With PBE, we obtain for MoNW (space group I41md) a near-Fermi-level density of states (DOS, window half-width ≈ 0.2 eV) of 0.623 states/eV per atom.
With HSE06@PBE, we obtain for a HInO2(100) slab (space group Pmn21) (6.6 Å film) a calculated minimum direct band gap of 3.386 eV. Experiment gives HInO2 (Pmn21) an optical gap of 3.7 eV (at an unstated temperature, by diffuse reflectance, on a powder).
Calculations on the (11-20) surface of CuPt-ordered GaAlAs2 (space group R3m) (8.0 Å film) with HSE06 yield a calculated E_gap of 1.68 eV.
With PW91, we obtain for a 2D slab of GaS (gallium(II) sulfide) an electron affinity of 3.52 eV.
With revPBE, we obtain for a 2D slab of MoTe2 (molybdenum ditelluride) a near-Fermi-level density of states (DOS, window half-width ≈ 0.4 eV) of 0.292 states/eV per atom.
Calculations on C2Li3NaO6 (space group C2/m) with HSE06@PBE yield a calculated E_gap of 5.76 eV.
With SevenNet-0 (machine-learned potential), we obtain for Au2Bi2InSn (space group R3m) a lowest zone-centre optic mode frequency (negative when imaginary) of 24.98 cm^-1.
Calculations on the (001) surface of InTe (indium monotelluride) (space group Fm-3m) (12.6 Å film) with revPBE yield a near-Fermi-level density of states (DOS, window half-width ≈ 0.2 eV) of 0.440 states/eV per atom.